Calculated properties

| compound | symmetry | case | functional | remark | result | expt. |
|---|---|---|---|---|---|---|
| Ga3AlN4 | P-43m | +0.8% biaxial strain in the (001) plane | r²SCAN | - | mass density 5.389 g/cm³; average nearest-neighbor distance ⟨dNN⟩ 1.919 Å; minimum first-shell coordination distance d_min of N 1.896 Å; longest N–X distance (X = first-shell neighbor) 1.956 Å; strain perpendicular to the (001) plane -0.897 % | - |
| GdRhH6 | R-3m | - | PBEsol+U+SOC | doubtful | electron effective mass m* 0.50 m₀ | - |
| LaIrZn | No. 187 | - | GGA-PBEsol | - | near-Fermi-level density of states (DOS, window half-width ≈ 0.2 eV) 0.462 states/eV per atom; Fermi-surface average of vF 4.219 10⁵ m/s | - |
| CsRb₂KF₄ | No. 44 | on the lattice of CsRb2AgF4 | GGA-PBEsol | - | calculated minimum direct energy gap 4.961 eV | - |
| CdTiO₃ (cadmium titanate) | No. 36 | - | HSE12 | - | calculated minimum direct energy gap 4.247 eV | CdTiO3 (Pnma): band gap 2.8 eV (powder, diffuse reflectance) |
| NaCd₂InSe₂S₂ | No. 42 | - | r²SCAN | - | average high-frequency dielectric constant 5.240; isotropically averaged refractive index n(λ → ∞) 2.289 | - |
| Al₂Ga₂P₂AsSb | No. 25 | - | r²SCAN | - | unit cell dimension a 4.018 Å; lattice constant b 8.047 Å; cell parameter along the c axis 5.687 Å; mass density 4.082 g/cm³; average nearest-neighbor distance ⟨dNN⟩ 2.433 Å | - |
| CaSiP₂ | No. 122 | - | GGA-PBEsol | doubtful: the cell is unstable against strain in DFT | elastic stiffness constant C11 150.1 GPa; elastic stiffness constant C12 59.15 GPa; elastic stiffness constant C13 40.24 GPa; elastic stiffness constant C33 50.62 GPa; elastic stiffness constant C44 22.31 GPa | - |
| BeSnPAs | No. 24 | - | PET-OMat-S (machine-learned potential) | - | incompressibility 65 GPa | - |
| Sc₃S₄ | No. 12 | - | r2SCAN+SOC | doubtful: it includes the strain energy of another functional's geometry | E_form -2.26 eV per atom | - |
| CrCo4 | I4/m | - | GGA-PBEsol | doubtful | cell volume per atom 10.3 Å^3/atom | - |
| Cd₄MgZnSe₅Te | No. 8 | - | HSE | without LO-TO splitting | maximum zone-center phonon frequency (no LO-TO splitting) 291 cm^-1 | - |
| MoPt3 | Pmmn | +0.8% biaxial strain in the (100) plane | r²SCAN | - | lowest ω_opt(Γ) (< 0 if imaginary) 83.11 cm^-1 | - |
| Zn₂Hg₂SeTe₃ | No. 156 | - | GGA-PBEsol | - | Hill shear modulus 17.62 GPa; Young's modulus (Voigt–Reuss–Hill average) 47.01 GPa; elastic stiffness constant C11 70.34 GPa; elastic stiffness constant C12 37.25 GPa; elastic stiffness constant C13 30.41 GPa; elastic stiffness constant C33 89.46 GPa | - |
| Y3AlO | Pm-3m | - | MACE-MPA-0 (machine-learned potential) | - | cell volume per atom 21.6 Å^3/atom | - |
| Hf2ZnGa3 | R-3m | - | HSE | - | calculated bandgap energy 0.00 eV | - |